First-principles data

1. AgCu4As3S4 in Pm, at 8 GPa: r²SCAN density of electronic states g(E) within roughly 0.4 eV on either side of the Fermi level 0.240 states/eV per atom
2. Fe3Pt4Ni5 in Amm2: GGA-PBEsol (remark: doubtful: the average over energy may be far from the value at the Fermi level itself, and can even change the other way) density of electronic states g(E) within roughly 0.4 eV on either side of the Fermi level 0.948 states/eV per atom
3. RuCoPd2Si8 in P2/m: GGA-PBEsol density of electronic states g(E) within roughly 0.4 eV on either side of the Fermi level 0.293 states/eV per atom
4. Ti2VMoSi8 in C222, +6.75% shear strain between [100] and [001]: GGA-PBE density of electronic states g(E) within roughly 0.4 eV on either side of the Fermi level 0.378 states/eV per atom, strain energy Es 24.36 meV per atom, shear stress 8.357 GPa
5. LiNbP3O10H in C2, on the lattice of LiVP3O10H: GGA-PBEsol (remark: doubtful) density of electronic states g(E) within roughly 0.4 eV on either side of the Fermi level 0.441 states/eV per atom
6. RuIr2NbO8 in Cmm2: optB88-vdW density of electronic states g(E) within roughly 0.4 eV on either side of the Fermi level 0.418 states/eV per atom
7. NbReS2Se2 in P3m1: rev-vdW-DF2 density of electronic states g(E) within roughly 0.4 eV on either side of the Fermi level 0.737 states/eV per atom, spin polarization around the Fermi energy 5.55 %, highest spin moment of any atom 0.414 Bohr magnetons
8. SnSi3C2Ge2 in P3m1, +2% biaxial strain in the (0001) plane: LDA density of electronic states g(E) within roughly 0.4 eV on either side of the Fermi level 0.119 states/eV per atom, strain energy Es 9.558 meV per atom, average in-plane stress (σxx + σyy)/2 (tensile > 0) 4.647 GPa
9. Ta9Co2S6 in P-62m: RPBE density of electronic states g(E) within roughly 0.4 eV on either side of the Fermi level 0.511 states/eV per atom
10. Ta6NbC7 in R-3m: GGA-PBE density of electronic states g(E) within roughly 0.4 eV on either side of the Fermi level 0.310 states/eV per atom
11. PdMnSbBi in P3m1, +1.5% biaxial strain in the (0001) plane: GGA-PBE density of electronic states g(E) within roughly 0.4 eV on either side of the Fermi level 0.567 states/eV per atom, highest spin moment of any atom 3.994 Bohr magnetons
12. orthorhombic dinickel germanide, -0.75% biaxial strain in the (001) plane: GGA-PBEsol density of electronic states g(E) within roughly 0.4 eV on either side of the Fermi level 0.492 states/eV per atom, strain energy Es 1.230 meV per atom, average in-plane stress (σxx + σyy)/2 (tensile > 0) -2.062 GPa
13. Ga5AlN3Sb3 in Pm: GGA-PBE density of electronic states g(E) within roughly 0.4 eV on either side of the Fermi level 0.135 states/eV per atom
14. NbMoAl10 in R-3, -3% uniaxial strain along [0001]: r²SCAN density of electronic states g(E) within roughly 0.4 eV on either side of the Fermi level 0.186 states/eV per atom
15. HfZr3N4 in C2/m, +2.4% uniaxial strain along [100], other dimensions held: GGA-PBEsol density of electronic states g(E) within roughly 0.4 eV on either side of the Fermi level 0.325 states/eV per atom, strain energy Es 9.320 meV per atom, σ (uniaxial, tension positive) 10.29 GPa
16. ZrCo6Ge3Si3 in P-6m2, -0.8% uniaxial strain along [1-100]: r²SCAN density of electronic states g(E) within roughly 0.4 eV on either side of the Fermi level 0.564 states/eV per atom, strain energy Es 0.778 meV per atom, σ (uniaxial, tension positive) -2.472 GPa
17. HfTa4NbC6 in P3m1, -1.2% uniaxial strain along [11-20]: GGA-PBE density of electronic states g(E) within roughly 0.4 eV on either side of the Fermi level 0.296 states/eV per atom
18. Mg2La in Immm: r²SCAN density of electronic states g(E) within roughly 0.4 eV on either side of the Fermi level 0.775 states/eV per atom, relative total energy (Cmcm phase taken as zero) -48.18 meV per atom
19. defect pyrochlore CsW2O6, +2% biaxial strain in the (001) plane: LDA (remark: doubtful) density of electronic states g(E) within roughly 0.4 eV on either side of the Fermi level 0.503 states/eV per atom
20. TaTi3Se8 in P-3m1: LDA density of electronic states g(E) within roughly 0.4 eV on either side of the Fermi level 0.387 states/eV per atom
21. NbVWS8 in Cm, at 1 GPa: r2SCAN+D3(BJ) density of electronic states g(E) within roughly 0.4 eV on either side of the Fermi level 0.249 states/eV per atom
22. Cs2AuAsI6 in P4/mmm, P4/mmm order with 33% unlike pairs: GGA-PBE density of electronic states g(E) within roughly 0.4 eV on either side of the Fermi level 0.208 states/eV per atom
23. RuCo3Si8 in Cmmm: MS2 density of electronic states g(E) within roughly 0.4 eV on either side of the Fermi level 0.381 states/eV per atom
24. TaTiN2 in P-6: GGA-PBEsol density of electronic states g(E) within roughly 0.4 eV on either side of the Fermi level 0.382 states/eV per atom
25. MnFe2Ni3 in C2/m, -1.5% biaxial strain in the (100) plane, other dimensions held: GGA-PBEsol density of electronic states g(E) within roughly 0.4 eV on either side of the Fermi level 1.099 states/eV per atom, spin polarization around the Fermi energy 14.58 %, highest spin moment of any atom 2.278 Bohr magnetons, strain energy Es 6.746 meV per atom, average in-plane stress (σxx + σyy)/2 (tensile > 0) -6.843 GPa
26. KRu4O8 in I4/m: SCAN density of electronic states g(E) within roughly 0.4 eV on either side of the Fermi level 0.573 states/eV per atom
27. MnCoPt in I4mm, +1.5% biaxial strain in the (100) plane, other dimensions held: GGA-PBEsol density of electronic states g(E) within roughly 0.4 eV on either side of the Fermi level 1.193 states/eV per atom, highest spin moment of any atom 3.017 Bohr magnetons, average in-plane stress (σxx + σyy)/2 (tensile > 0) 5.147 GPa
28. fct CoPt, spins alternating (001) planes: GGA-PBE density of electronic states g(E) within roughly 0.4 eV on either side of the Fermi level 1.257 states/eV per atom, highest spin moment of any atom 1.835 Bohr magnetons; vs expt.: CoPt (P4/mmm): ordered moment = 1.7 μB (for Co, on a powder)
29. MnCoSi in Pnma: LDA (VWN) density of electronic states g(E) within roughly 0.4 eV on either side of the Fermi level 0.849 states/eV per atom, spin polarization around the Fermi energy -10.98 %, highest spin moment of any atom 2.538 Bohr magnetons; vs expt.: ordered moment = 2.2 μB (powder, for Mn, neutron diffraction)
30. MnFe2Ni9 in P4/mmm, +1% biaxial strain in the (001) plane: r²SCAN density of electronic states g(E) within roughly 0.4 eV on either side of the Fermi level 0.533 states/eV per atom, spin polarization around the Fermi energy -44.73 %, highest spin moment of any atom 3.631 Bohr magnetons
31. Mn5Se8 in C2/m: TPSS density of electronic states g(E) within roughly 0.4 eV on either side of the Fermi level 0.621 states/eV per atom, spin polarization around the Fermi energy 4.96 %, highest spin moment of any atom 2.931 Bohr magnetons
32. Mo9PtNiCu in P4mm, +2.4% biaxial strain in the (001) plane: LDA density of electronic states g(E) within roughly 0.4 eV on either side of the Fermi level 0.811 states/eV per atom